Computed values

| formula | space group | case | observed | functional | remark | result |
|---|---|---|---|---|---|---|
| Hf2Zr2C3 | C2/m | (001) surface | - | r2SCAN | - | work function 3.06 eV |
| chalcopyrite CdGeP₂ | I-42d | - | - | AMSET without the carriers' screening of phonons (r2SCAN's bands fitted to HSE06's, with spin-orbit coupling) | - | mobility of holes at 600 K by AMSET 88 cm²/(V s); peak power factor with holes at 600 K by AMSET 31.9 μW/(cm K²); Seebeck coefficient with 10¹⁹ holes per cm³ at 600 K by AMSET 352 μV/K; peak figure of merit with holes at 600 K for an assumed lattice 0.80; mobility of holes at 600 K by AMSET along the second-best axis 77 cm²/(V s); rate at which polar phonons scatter holes in the pure crystal at 600 K 39.7 per ps |
| NaMnAs | P4/nmm | - | - | r2SCAN | - | bulk modulus 40 GPa |
| Mn5Ga | Cmmm | - | - | r2SCAN | - | formation energy -0.10 eV/atom |
| TiTaC₂ | R-3m | - | - | r2SCAN | - | calculated band gap 0.00 eV |
| B2 ZrRu | - | - | - | G0W0@r2SCAN | - | lifetime of electrons at 2 eV by G0W0 9.1 fs; inelastic mean free path of electrons at 2 eV by G0W0 4.1 nm; inelastic mean free path of electrons at 5 eV by G0W0 0.9 nm; lifetime of holes at 2 eV by G0W0 23.1 fs; inelastic mean free path of holes at 2 eV by G0W0 9.9 nm |
| ZnBeO₂ | I-42d | - | - | HSE06 | - | calculated band gap 4.65 eV |
| (10-11)-oriented Ti₇Al₆ surface | R-3m | - | - | r2SCAN | - | surface energy 1.71 J/m2 |
| Zn₂SiTe₄ | I-4 | - | - | r2SCAN | - | density 5.33 g/cm³; energy above competing phases 24 meV/atom; cohesive energy 2.73 eV/atom |
| NiMnO₂F₂ | P2/c | - | - | r2SCAN+U | - | magnetic moment 0.00 μB/atom |
| (11-20)-oriented Sc₃AlO₆ surface | R-3 | - | - | r2SCAN | - | surface energy 1.65 J/m2 |
| Zr₃Cu₄Si₂ | P-62m | - | - | r2SCAN, from the Fermi surface | - | mean plasma frequency 2.13 eV |
| Ti₃AlC₂ MAX phase | - | - | - | r2SCAN+rVV10, for the best-conducting or the mean polarisation | above a zero of ε1 at 1.08 eV that is too damped to count | energy of the lowest plasmon for the best-conducting or the mean polarisation 16.56 eV |
| CaNi₄Sb₂ | I4/mcm | - | - | r2SCAN | - | shear modulus 35 GPa; Young's modulus 95 GPa |
| (110)-oriented SrMgZnSn₂ surface | P4/nmm | - | - | r2SCAN | - | work function 3.86 eV |
| (001)-oriented ordered Mg₀.₅Zn₀.₅S surface | P-4m2 | - | - | r2SCAN | - | surface energy 0.73 J/m2 |
| Lu2Se2S | Immm | - | - | strained cells' stresses (r2SCAN+rVV10) | - | longitudinal modulus, as AMSET was given it 101 GPa |
| WMo₂O₆ | P4₂/mnm | - | - | HSE06 | - | magnetic moment 0.00 μB/atom |
| Dy₃Co₂Ga₉ | Immm | - | - | r2SCAN | - | formation energy -0.55 eV/atom |
| (311)-oriented cubic Laves phase CaPd₂ surface | - | - | - | r2SCAN | - | surface energy 1.24 J/m2 |
| cristobalite-like GeSe2 | I-42d | - | - | G0W0@r2SCAN (with r2SCAN's spin-orbit coupling added) | - | calculated least direct gap by G0W0 with spin-orbit coupling 2.92 eV; calculated excess of the least direct gap over the band gap by G0W0 with spin-orbit coupling 0.43 eV |
| CaCu2SiSeS3 | Cm | - | - | TASK | - | calculated excess of the least direct gap over the band gap in TASK 0.22 eV |
| PtIn₆Ge₂O₉ | Fm-3m | - | volume 14.14 Å³/atom (293 K, diffraction) | r2SCAN | - | volume 14.3 Å³/atom |
| ferroelectric SrBi₂Ta₂O₉ | - | - | - | MPB, on r2SCAN with the gap of HSE06 | - | least pitch of two waveguides at 633 nm 896 nm |
| Zn₂BeO₃ | Imm2 | temperature: 300 | - | PBEsol | - | lattice thermal conductivity along c at 300 K by the Boltzmann equation in PBEsol 21.13 W/(m K) |
| Zn2TeSe | P-4m2 | - | - | AMSET without the carriers' screening of phonons (r2SCAN's bands fitted to HSE06's, with spin-orbit coupling) | - | mobility of electrons at 900 K by AMSET 99 cm²/(V s); peak power factor with electrons at 900 K by AMSET 5.8 μW/(cm K²); Seebeck coefficient with 10¹⁹ electrons per cm³ at 900 K by AMSET -206 μV/K; peak figure of merit with electrons at 900 K for an assumed lattice 0.40; mobility of electrons at 900 K by AMSET along the second-best axis 97 cm²/(V s); rate at which polar phonons scatter electrons in the pure crystal at 900 K 97.9 per ps |
| Cs3Hg6Tl | R-3m | - | - | r2SCAN, from the Fermi surface | - | mean plasma frequency 2.22 eV |
| (21-30)-oriented Rb₂IrN₂ surface | P-3m1 | - | - | r2SCAN | - | surface energy 0.23 J/m2 |
| C-type AlP₃O₉ | Cc | - | - | r2SCAN | - | electronic permittivity 2.54; lowest optical vibration at Γ 62 cm⁻¹; highest vibration at Γ, with the longitudinal shift 1358 cm⁻¹; mean frequency of the polar vibrations 468 cm⁻¹ |
| Pb₇TiO₁₆ | Immm | - | - | HSE06 | - | formation energy -1.03 eV/atom |
| Hf₈C₅ | R-3m | - | - | r2SCAN | - | root-mean-square Fermi velocity 3.30 10⁵ m/s |
| PbSi₃Te₄ | R3m | - | - | r2SCAN+rVV10 | - | formation energy 0.14 eV/atom |